PET-OMat-S (machine-learned potential) run on MnS (Fm-3m, no. 225) (remark: not the ground state) finished: volume = 15.4 Å³ per atom; vs observed: volume 17.82 Å³/atom (diffraction)
PET-OMat-S (machine-learned potential) run on Nb2CN (Imma) finished: volume = 11.3 Å³ per atom